First-principles data

PET-OMat-S (machine-learned potential) gives Hf1 Nb3 O6 [R-3] a bulk elastic modulus of 142 GPa.

TPSSh predicts that Cd1 Se5 Zn4 [I-4m2] has a computed direct gap Eg,dir of 1.865 eV. Measurements on Cd0.2Zn0.8Se (alloy, zincblende, F-43m) find a band gap of 2.37 eV (film, 300 K, spectroscopic ellipsometry).

r2SCAN+D3(BJ) predicts that Br4 Na1 O1 Os1 [C2/m] has a mean atomic volume of 23.7 A^3/atom.

r2SCAN meta-GGA gives Br4 I1 Tl5 [C2/m] a ΔHf of -1.02 eV/atom.

r2SCAN meta-GGA predicts that ZrNbAg12Sb2 [I4/mmm] (on the lattice of ZrNbPd12Sb2) has a bulk elastic modulus of 219 GPa.

r2SCAN meta-GGA predicts that Ge3 Sr1 Te4 [Pm] has a harmonic mean of the directional hole effective masses of 0.239 m_0 and a median energy of optical transitions of 2.526 eV.

r2SCAN meta-GGA predicts that Y2S2Se [C2] has a harmonic mean of the directional hole effective masses of 0.520 m_0 and an energy difference ΔE with respect to the Immm ordered configuration of 17.87 meV/atom.

PET-MAD-S 1.6 (machine-learned potential) predicts that Au1 Bi8 Pt3 [R-3] has a bulk elastic modulus of 83 GPa.

PET-OMat-S (machine-learned potential) gives Al6 Cu1 Sb2 [P-62m] a ΔHf of 0.10 eV/atom.

DFT (PBEsol) gives Ca4 Hf1 O8 Pt1 [P2/m] a mean atomic volume of 12.7 A^3/atom.

HSE06 hybrid DFT gives Bi2 Fr9 Sb1 [Immm] a lattice parameter a of 6.764 angstrom, a unit cell dimension b of 9.582 angstrom, a unit-cell parameter c of 20.31 angstrom, a volumetric mass density of 6.427 g/cc, a nearest-neighbor distance averaged over all atoms of 4.109 angstrom and a shortest Fr–X distance (X in the first shell) of 4.079 angstrom.

WC predicts that Sc2Zn5Hg [Amm2] has a computed VBM–CBM gap of 0.00 eV.

TM predicts that GdSc2ZnN [P4/mmm] has a mean atomic volume of 18.5 A^3/atom.

WC predicts that TaW2Pb [Ama2] has a DOS near EF (about ±0.2 eV) of 0.495 states/eV per atom.

r2SCAN+rVV10 predicts that C14H24N2NiO15P4 [C2/c] (under an applied pressure of 0.5 GPa) has a mean atomic volume of 9.0 A^3/atom. In experiments on C14H24N2NiO15P4 (C2/c) at ambient pressure, the volume is 9.56 Å³/atom (293 K, diffraction).

HISS gives Fe1 Nb6 Sb2 [P-62m] (remark: without LO-TO splitting) a highest Γ-point phonon frequency of 267 1/cm.

TPSS predicts that Al3 Co2 Cu1 [P3m1] has a DOS near EF (about ±0.2 eV) of 0.597 states/eV per atom, a spin polarization near EF of -48.84 % and a highest spin magnetic moment among all atomic sites of 1.870 μ_B.

r2SCAN meta-GGA predicts that Ca1 F6 Te1 [C2/m] has a computed VBM–CBM gap of 4.84 eV.

r2SCAN meta-GGA gives Al11 Cr4 [P-1] (under an applied pressure of 4 GPa) (remark: doubtful: the cells may differ in a second way, such as a distortion that only some of them made, so their differences needn't come from the stated change) a mean atomic volume of 13.9 A^3/atom.

HSE06 hybrid DFT predicts that CsPbI3 [Cmcm] has a computed VBM–CBM gap of 3.09 eV.

r2SCAN meta-GGA predicts that K4LiCuAsP [Cm] has an electron effective mass m* of 0.29 m_0.

rVV10 gives C4H10Br2CuN10 [P-1] (under an applied pressure of 8 GPa) a mean atomic volume of 8.8 A^3/atom. Measurements on C4H10Br2CuN10 (P-1) at ambient pressure find a volume of 11.06 Å³/atom (295 K, diffraction).

DFT-LDA predicts that Mg4Zn3O7 [R-3m] (at 2 GPa) has an electron effective mass m* of 0.31 m_0.

MS-PBEl gives Cu2GeS3 [Imm2] a mean atomic volume of 18.6 A^3/atom.

r2SCAN meta-GGA gives WTaMoCo5 [Cm] a bulk elastic modulus of 276 GPa.

rVV10 predicts that Hf2 Mn1 S3 Se3 [Cm] has a polycrystalline shear modulus in the Voigt-Reuss-Hill approximation of 20.83 GPa, a Young's modulus (Voigt–Reuss–Hill average) of 52.41 GPa, a highest spin magnetic moment among all atomic sites of 2.951 μ_B and a νH of 0.258.

r2SCAN meta-GGA gives ZrTi2C [Cmmm] a reflectance at 589 nm of 53.88 %, a RI at 589 nm of 2.650, an extinction coefficient at 589 nm of 3.108, a RI at 193 nm of 1.408 and an extinction coefficient at 193 nm of 2.101.

PBEsol+DMFT gives BiTiF6 [R-3] (+1.5% uniaxial strain along [0001]) a largest lasting magnetic moment of any d shell in the paramagnetic regime of 0.982 μ_B and a maximum instantaneous local moment of a d shell of 1.208 μ_B.

r2SCAN meta-GGA gives gadolinium trihydride [P63/mmc] (biaxially strained by +2% in the (0001) plane) a DOS near EF (about ±0.2 eV) of 0.020 states/eV per atom, a highest spin magnetic moment among all atomic sites of 6.773 μ_B, an E_strain of 5.413 meV/atom and a mean in-plane stress σ∥ (positive = tensile) of 4.529 GPa.

r2SCAN meta-GGA predicts that ScGaAl2O6 [P-3m1] (+3% uniaxial strain along [0001]) has a mean atomic volume of 10.1 A^3/atom.

LAK gives LuBiH2O2S2 [Pm] (on the lattice of YLuH2O2S2) an electron effective mass m* of 0.46 m_0.

DFT (PBEsol) predicts that Ag2 Al1 Cu1 S4 [I-4] has a ΔHf of -0.38 eV/atom.